According to PET-OMat-S (machine-learned potential), Sc5PdGe4 (P4/mmm) has an elastic constant C44 of 14.11 GPa, a Poisson's ratio (Hill average) of 0.415, a longitudinal speed of sound in a polycrystal of 4.245 km/s, a transverse speed of sound in a polycrystal of 1.615 km/s and an elastic Debye temperature of 204.8 K.
At the MACE-MPA-0 (machine-learned potential) level, Hf3ZrC2Te2 (P3m1) shows an elastic constant C44 of 101.2 GPa, a Poisson's ratio (Hill average) of 0.271, a longitudinal speed of sound in a polycrystal of 5.102 km/s, a transverse speed of sound in a polycrystal of 2.860 km/s and an elastic Debye temperature of 364.6 K.
At the EAM (force field) level, PtCo8 (I4/mmm) shows an elastic constant C44 of 92.68 GPa, a Poisson's ratio (Hill average) of 0.358, a longitudinal speed of sound in a polycrystal of 4.874 km/s, a transverse speed of sound in a polycrystal of 2.295 km/s and an elastic Debye temperature of 341.3 K.
According to PET-OMat-S (machine-learned potential), LiCoC2O6 (R-3) has an elastic constant C44 of 27.18 GPa, a Poisson's ratio (Hill average) of 0.196, a longitudinal speed of sound in a polycrystal of 6.673 km/s, a transverse speed of sound in a polycrystal of 4.102 km/s and an elastic Debye temperature of 651.4 K.
At the SevenNet-0 (machine-learned potential) level, Hf9Cd3CN2 (P-3m1) shows an elastic constant C44 of 80.96 GPa, a Poisson's ratio (Hill average) of 0.338, a longitudinal speed of sound in a polycrystal of 4.090 km/s, a transverse speed of sound in a polycrystal of 2.026 km/s and an elastic Debye temperature of 257.2 K.
According to PET-MAD-S 1.6 (machine-learned potential), Mg5SSeTe3 (R3m) has an elastic constant C44 of 12.85 GPa, a Poisson's ratio (Hill average) of 0.333, a longitudinal speed of sound in a polycrystal of 4.216 km/s, a transverse speed of sound in a polycrystal of 2.108 km/s and an elastic Debye temperature of 227.2 K.
At the HSE06 level, FeIr4In3 (P4/mmm) (on the lattice of FeIr4Al3) shows an elastic constant C44 of 201.8 GPa and a largest spin moment on one atom of 3.463 μB.
According to rigid-ion Morse (force field), BaSrCr4O8 (P-31m) (remark: doubtful: it relaxed to a cell whose proportions differ from the given one's by over 8%) has an elastic constant C44 of 36.14 GPa, a Poisson's ratio (Hill average) of 0.370, a longitudinal speed of sound in a polycrystal of 5.243 km/s, a transverse speed of sound in a polycrystal of 2.378 km/s and an elastic Debye temperature of 325.2 K.
At the PET-MAD-S 1.6+D3(BJ) (machine-learned potential) level, Ba2TiSnO6 (P4/mmm) shows an elastic constant C44 of 113.9 GPa, a Poisson's ratio (Hill average) of 0.225, a longitudinal speed of sound in a polycrystal of 6.855 km/s, a transverse speed of sound in a polycrystal of 4.082 km/s and an elastic Debye temperature of 567.5 K.
At the PET-OMat-S (machine-learned potential) level, Rb4NaAgLi2Te4 (I-42m) shows an elastic constant C44 of 7.86 GPa, a Poisson's ratio (Hill average) of 0.278, a longitudinal speed of sound in a polycrystal of 2.767 km/s, a transverse speed of sound in a polycrystal of 1.535 km/s and an elastic Debye temperature of 156.2 K.
At the LDA level, B2 CoAl (Pm-3m) shows an elastic constant C44 of 161.9 GPa, a Poisson's ratio (Hill average) of 0.248, a longitudinal speed of sound in a polycrystal of 7.548 km/s, a transverse speed of sound in a polycrystal of 4.368 km/s and an elastic Debye temperature of 652.4 K. Experimentally, it has a Debye temperature of 630 K (calorimetric, adiabatic low-temperature calorimetry).
At the PET-OMAD-S (machine-learned potential) level, Al4BAs5 (I-4m2) shows an elastic constant C44 of 52.15 GPa, a Poisson's ratio (Hill average) of 0.265, a Vickers hardness (empirical estimate) of 6.390 GPa, a longitudinal speed of sound in a polycrystal of 5.808 km/s, a transverse speed of sound in a polycrystal of 3.287 km/s and an elastic Debye temperature of 395.0 K.